crystal, space group, system, method, remark, result, lab value
orthorhombic WTeS, "Pnnm, no. 58", -, HSE06, -, calculated smallest direct gap 1.42 eV; bandgap calculated with spin–orbit coupling (SOC) 1.02 eV, -
orthorhombic Cu2AgAsS4, "Pmn2_1, no. 31", -, HSE06+D3, -, calculated smallest direct gap 1.67 eV; bandgap calculated with spin–orbit coupling (SOC) 1.66 eV; density ρ 4.82 g/cm3; energy relative to competing phases -2 meV atom⁻¹, -
Ta2Te3O14, P21/c, -, r2SCAN, -, density ρ 7.23 g/cm3; energy relative to competing phases 3 meV atom⁻¹; cohesive energy per atom 5.01 eV/atom, -
cubic LiV2O4 (lithium vanadium oxide), "Fd-3m, no. 227", -, r2SCAN, -, calculated energy gap 0.00 eV, -
rhombohedral Zn2SiO4 (zinc silicate), "R-3, no. 148", -, "r2SCAN+rVV10, averaged at 300 K", -, ⟨mh*⟩ 4.99 mₑ, -
triclinic SnIn6CdTe8Se4, "P1, no. 1", -, r2SCAN+rVV10, -, atomic volume 33.7 Å³ per atom, -
tetragonal ZnSmAsO, "P4/nmm, no. 129", -, GW (G0W0 from r2SCAN), 4f levels left out, calculated energy gap 1.95 eV, band gap 1.9 eV (optical)
Li4CaLaSbTe2Se, P3m1, neutral Se vacancy, r2SCAN+rVV10, -, vacancy-induced change in total magnetic moment 0.00 μ_B, -
orthorhombic FeNiB (iron nickel boride), "Fmmm, no. 69", (111) slab, r2SCAN, -, ΔE_ads of undissociated H2O at the r²SCAN level -0.68 eV, -
triclinic Ti16Ge8O47Te, "P1, no. 1", -, HSE06, -, formation energy -2.60 eV/atom, -
triclinic Nb2Se3S3, "P-1, no. 2", -, r2SCAN, -, density ρ 5.00 g/cm3; energy relative to competing phases 56 meV atom⁻¹; cohesive energy per atom 4.50 eV/atom, -
monoclinic CsGa3Th3Te3 (cesium gallium thorium telluride), "C2/m, no. 12", -, r2SCAN+rVV10, -, atomic volume 33.0 Å³ per atom, -